DFT results

When gold-197 Mössbauer spectra of C14H8AuFeN7 [C2/m, monoclinic] is calculated with r2SCAN+rVV10, the quadrupole splitting (QS) at the Au site is -9.88 mm/s, the EFG Vzz (Au) is -93.1 ×10²¹ V/m² and the Au quadrupolar asymmetry parameter ηQ is 0.06.
When Y2MnO4(AsO4) [I-4m2, tetragonal] is calculated with r2SCAN+U, the root-mean-square displacement of Y along one axis at 0 K is 0.035 angstrom, the root-mean-square displacement of Mn along one axis at 0 K is 0.037 angstrom, the root-mean-square displacement of As along one axis at 0 K is 0.034 angstrom and the root-mean-square displacement of O along one axis at 0 K is 0.060 angstrom.
We ran r2SCAN+rVV10 on Si2N2O(100)/ScAl3N4(010) [wurtzite (11-20)] and found that its interfacial work of separation is 3.16 J m⁻² and its interface dipole Δ is 0.56 eV.
When RbHgZnF6 [C2/m, monoclinic] is calculated with DFT-r2SCAN, the EFG Vzz (Hg) is -8.64 ×10²¹ V/m² and the Hg quadrupolar asymmetry parameter ηQ is 0.93.
We ran r2SCAN + SOC on VMnAl [I4mm, tetragonal] and found that its MCA constant is -0.21 MJ/m³ and its E_MCA is -0.027 meV per magnetic atom.
When mobile electrons in Pd2Sb [Cmc21, orthorhombic] is calculated with HSE06 + SOC, the thermoelectric power at 600 K and a carrier density of 1e+18 cm⁻³ is -1 μV/K, the thermoelectric power at 600 K and a carrier density of 1e+19 cm⁻³ is -1 μV/K, the thermoelectric power at 600 K and a carrier density of 1e+20 cm⁻³ is -1 μV/K and the thermoelectric power at 600 K and a carrier density of 1e+21 cm⁻³ is 1 μV/K.
We ran r2SCAN+U on MgCo3FeO8 [C2/m, monoclinic] and found that its separation of the two highest valence bands in the VBM spin channel is 0.06 eV.
When MoMnCo2 [P4/mmm, tetragonal] is calculated with r2SCAN + SOC, the MCA constant is -0.23 MJ/m³ and the E_MCA is -0.025 meV per magnetic atom.
We ran r2SCAN + SOC on Cr2GeC MAX phase [P63/mmc, hexagonal] and found that its m_orb(Cr) for M ∥ c is -0.017 μB, its m_orb(Ge) for M ∥ c is 0.004 μB, its mL(Cr) with spins along the a direction is -0.009 μB and its mL(Ge) with spins along the a direction is -0.001 μB.
When FeCo4Al5 [P4/mmm, tetragonal] is calculated with r2SCAN + SOC, the m_orb(Fe) for M ∥ c is 0.042 μB and the mL(Fe) with spins along the a direction is 0.046 μB.
When ZnGeAs2(100)/ZnSnP2(100), lattice match 2 is calculated with r2SCAN+rVV10, the interface dipole Δ is 0.33 eV.
When iridium-193 Mössbauer spectra of Sc2IrAu [P4/mmm, tetragonal] is calculated with DFT-r2SCAN, the quadrupole splitting (QS) at the Ir site is 0.17 mm/s, the EFG Vzz (Ir) is 1.09 ×10²¹ V/m² and the Ir quadrupolar asymmetry parameter ηQ is 0.36.
We ran r2SCAN+rVV10 on Ba6AsN [C2/m] and found that its plasma frequency ωp is 0.66 eV, its rms Fermi velocity ⟨v_F²⟩^(1/2) is 2.28 ×10⁵ m/s, its ρλ is 271 ×10⁻¹⁶ Ω m², its minimum unscreened plasma frequency is 0.43 eV, its Drude plasma energy (maximum over directions) is 0.77 eV and its product of resistivity and electron mean free path along the most favourable axis is 209 ×10⁻¹⁶ Ω m².
We ran DFT-r2SCAN on Ti3PdPt2Zn2Al [Amm2, orthorhombic] and found that its EFG Vzz (Pt) is 18.3 ×10²¹ V/m² and its Pt quadrupolar asymmetry parameter ηQ is 0.07.
When InHf2(PO4)3 [R-3c, rhombohedral] (T = 300 K) is calculated with DFT-r2SCAN, the heat-capacity-weighted relative anharmonic linewidth (% of phonon frequency) is 4.8.
We ran DFT-r2SCAN on gold-197 Mössbauer spectra of V12AuGe3 [Pmmm, orthorhombic] and found that its quadrupole splitting (QS) at the Au site is -0.40 mm/s, its EFG Vzz (Au) is -3.66 ×10²¹ V/m² and its Au quadrupolar asymmetry parameter ηQ is 0.43.
When ZrTi2Cu [Immm, orthorhombic] is calculated with DFT-r2SCAN, the ρλ along the worst axis is 15.4 ×10⁻¹⁶ Ω m² and the charge-current spin polarization Pj is 1 %.
When SrPtAsO6 [P312, trigonal] is calculated with DFT-HSE06, the calculated energy gap is 0.48 eV.
When RbU(SO4)2 [P63/mmc, hexagonal] is calculated with r2SCAN+U, the EFG Vzz (Rb) is 1.26 ×10²¹ V/m², the magnitude of the Rb quadrupole coupling constant is 4.06 MHz, the position of the highest-frequency peak in the rubidium NQR spectrum is 2.03 MHz and the EFG Vzz (S) is 0.51 ×10²¹ V/m².
When PdRuF6 [R-3, rhombohedral] is calculated with DFT-r2SCAN, the rms displacement of Pd along c at 298 K is 0.088 angstrom, the root mean square atomic displacement (Pd, ⊥ c, 298 K) is 0.095 angstrom, the rms displacement of Ru along c at 298 K is 0.080 angstrom, the root mean square atomic displacement (Ru, ⊥ c, 298 K) is 0.088 angstrom, the rms displacement of F along c at 298 K is 0.126 angstrom and the root mean square atomic displacement (F, ⊥ c, 298 K) is 0.119 angstrom.
We ran r2SCAN with HSE06 band edges on Eu replacing Li (Eu_Li) in Li8N2Te [I41md, tetragonal] (Wyckoff site 8b, x = 0, y = 0.15, z = 0.18, growth conditions minimizing the defect formation energy) and found that its formation energy in the +1 charge state with the Fermi level at the valence band maximum is -0.12 eV.
When Ba2MgIn [Cmcm, orthorhombic] is calculated with DFT-r2SCAN, the EFG Vzz (Ba) is 3.85 ×10²¹ V/m², the Ba quadrupolar asymmetry parameter ηQ is 0.55, the magnitude of the Ba quadrupole coupling constant is 22.0 MHz, the position of the highest-frequency peak in the barium NQR spectrum is 11.5 MHz, the EFG Vzz (Mg) is -1.70 ×10²¹ V/m² and the Mg quadrupolar asymmetry parameter ηQ is 0.61.
We ran r2SCAN+rVV10 with HSE06 band edges on PbS(100) on top of Pb2ZrTiO6(110) [perovskite (100)] and found that its conduction band offset of the film with respect to the substrate is -0.97 eV.
We ran DFT-r2SCAN on FePd6Pt2 [P42/mnm, tetragonal] and found that its EFG Vzz (Pt) is -1.43 ×10²¹ V/m² and its Pt quadrupolar asymmetry parameter ηQ is 0.24.
We ran DFT-r2SCAN on SrAl2O(BO3)2 [R-3c, rhombohedral] (T = 300 K) and found that its κph ∥ a is 3.4 W/(m K), its κL along b is 3.4 W/(m K) and its phonon thermal conductivity parallel to c is 2.7 W/(m K).
We ran r2SCAN with HSE06 band edges on Ti replacing Nb (Ti_Nb) in monoclinic AlNbO4 (growth conditions most conducive to defect formation) and found that its ΔHf (EF = E_VBM + Eg/2) is 0.69 eV.
We ran r2SCAN + SOC on eta-Ta2N3 [Pnma] (remark: The undoped crystal's own electrons and holes change the coefficient by 10 μV/K or more up to 10²¹ per cm³ at 300 K, up to 10²¹ at 600 K and up to 10²¹ at 900 K, and the second set's often at heavier doping and lower temperature too. Those values hang on the overlap, and on giving electrons and holes the same relaxation time. r2SCAN can close a real gap. HSE06 gives these bands no gap) and found that its undoped a-axis Seebeck coefficient at 900 K is -5 μV/K.
When NiCr2S4 [C2/m] is calculated with DFT-r2SCAN, the Néel temperature is 157 K and the mean-field critical temperature is 255 K. In experiments on it, the Néel temperature is 180 K (by neutron diffraction, on a powder).
We ran r2SCAN+rVV10 on Cu3TaSe4(100)/Sr3P4(110) and found that its interfacial work of separation is 0.69 J m⁻².
When Ta6Nb5 [C2/m, monoclinic] is calculated with DFT-r2SCAN, the spectral width of the indefinite-permittivity range is 0.00 eV.
We ran HSE06 + SOC on holes in SrC2-II [C2/c] and found that its thermoelectric power at room temperature and a carrier density of 1e+18 cm⁻³ is 760 μV/K, its thermoelectric power at room temperature and a carrier density of 1e+19 cm⁻³ is 562 μV/K, its thermoelectric power at room temperature and a carrier density of 1e+20 cm⁻³ is 364 μV/K and its thermoelectric power at room temperature and a carrier density of 1e+21 cm⁻³ is 176 μV/K.
We ran r2SCAN + SOC on V5Ru6Zn [Cmmm] and found that its MCA constant is 0.022 MJ/m³ and its E_MCA is 0.0072 meV per magnetic atom.